Computed values

AlGa2Sb3 [I-4m2, #119] was studied in r²SCAN+D3(BJ), where its calculated band gap equals 0.89 eV.

Mg2YCSb [P4/mmm] was studied in SCAN, where its volume equals 19.4 Å³/atom.

Within r²SCAN, ZrTiPd2Si4 [Pm] (-2% biaxial strain in the (100) plane) is found to have a lattice constant a of 5.109 Å, a lattice constant b of 3.466 Å, a lattice constant c of 7.004 Å, a density of 6.232 g/cm³, a mean distance to the nearest neighbour of 2.451 Å and a shortest distance from Ti to its first shell of neighbours of 2.623 Å.

Within PBE, CrMnS2 [P4/mmm, #123] (remark: doubtful) is found to have a density of states within about 0.2 eV of the Fermi level of 3.137 states/eV per atom, a mean Fermi velocity of 1.207 10⁵ m/s, a spin polarisation near the Fermi level of -4.65 % and a largest spin moment on one atom of 0.180 μB.

BaO6SrZr2 [Amm2, #38] (initial space group Cm) was studied in r²SCAN (remark: doubtful: it includes the strain energy of another functional's geometry), where its energy of formation equals -3.61 eV/atom.

Within SevenNet-0 (machine-learned potential), FeZrO3 [R3c] is found to have a lowest optical phonon at the zone centre (negative if imaginary) of 108.4 cm⁻¹.

rorisite (CaClF) [P4/nmm, #129] (+2.4% (100) biaxial strain) was studied in PBE, where its static permittivity equals 13.6.

Within mBJ, cubic LiNbO3 (remark: doubtful) is found to have a mean electron mass of 0.50 m_e.

AgClInP [P3m1, #156] was studied in LAK (remark: doubtful: it includes the strain energy of another functional's geometry), where its energy of formation equals -0.64 eV/atom.

Fe6NiPt [P4/mmm, #123] (ε_[110] = -1.5%, uniaxial) was studied in PBEsol, where its lattice constant a equals 3.867 Å, its lattice constant c equals 6.301 Å, its density equals 10.38 g/cm³, its mean distance to the nearest neighbour equals 2.468 Å, its shortest distance from Ni to its first shell of neighbours equals 2.442 Å and its longest distance from Ni to its first shell of neighbours equals 2.442 Å.

Within PBEsol, Al2O5Zr [Cmcm, #63] (+3% (001) biaxial strain) (remark: doubtful) is found to have a mean electron mass of 4.02 m_e.

Mo2SSe2Te [P3m1, #156] (-0.8% (0001) biaxial strain) was studied in MACE-MPA-0+D3(BJ) (machine-learned potential), where its lowest optical phonon at the zone centre (negative if imaginary) equals 18.62 cm⁻¹.

perovskite GaO3Y was studied in TPSS (remark: doubtful: it includes the strain energy of another functional's geometry), where its energy of formation equals -2.82 eV/atom.

Within r²SCAN, MoO6W [Cmm2, #35] is found to have a volume of 14.1 Å³/atom.

CoO9Ru2Sr3 [P-1, #2] was studied in PBE+U, where its energy of formation equals -2.24 eV/atom.

Within LDA, Pb2ZrTiO6 [P4mm] (-1.5% biaxial strain in the (001) plane) is found to have an energy relative to the unstrained cell of 4.188 meV/atom and a mean in-plane stress, positive in tension of -3.208 GPa.

Within PBEsol, Bi3Sr [Pm-3m, #221] (at the lattice parameters of CaBi3) is found to have a mean distance to the nearest neighbour of 3.477 Å and a mean distance from the Sr site to its 12 nearest neighbours of 3.477 Å.

Au5BrCl4 [I4/mmm, #139] was studied in PBE+D3(BJ) (remark: doubtful: it includes the strain energy of another functional's geometry), where its energy of formation equals 0.14 eV/atom.

Within PET-OMat-S (machine-learned potential), GeO4Zr [Cmmm, #65] is found to have a shear modulus (Hill average) of 97.32 GPa, a Young's modulus (Hill average) of 250.6 GPa, a Poisson's ratio (Hill average) of 0.287, a longitudinal speed of sound in a polycrystal of 7.699 km/s, a transverse speed of sound in a polycrystal of 4.206 km/s and an elastic Debye temperature of 619.4 K.

wurtzite InAs [P63mc] was studied in HSE06, where its calculated smallest direct gap equals 0.539 eV. When InAs (wurtzite, P63mc) is measured, the band gap is 0.48 eV (nanostructure, 10 K, polarized photocurrent spectroscopy).

MnTi2SnO6 [R3] (+2% biaxial strain in the (0001) plane) was studied in PBE, where its largest spin moment on one atom equals 4.408 μB.

Within PBE, AlC2Ta3 [P63/mmc, #194] (remark: doubtful: it includes the strain energy of another functional's geometry) is found to have an energy of formation of -0.62 eV/atom.

AlGaGe2Li2 [P-4m2, #115] was studied in PBE+D3 (remark: doubtful: it includes the strain energy of another functional's geometry), where its energy relative to the R3m order equals 0.318 meV/atom.

AgF6FeK2 [Fm-3m, #225] (ε = +2% along [111], all other strain components zero) was studied in PBE+U (remark: not the ground state), where its net moment equals 0.50 μB/atom.